* coesite (SiO2) in C2/c, +2% biaxial strain in the (100) plane: DFT-PBEsol computed lowest direct band-gap energy E<sub>dir</sub> 5.433 eV [lab value: unstrained SiO2 (P42/mnm): optical gap = 8.75 eV (single crystal, 290 K, optical absorption threshold)]
* triclinic Mg<sub>2</sub>V<sub>2</sub>O<sub>7</sub>, +1.5% (001) biaxial strain: M06-SX computed lowest direct band-gap energy E<sub>dir</sub> 5.164 eV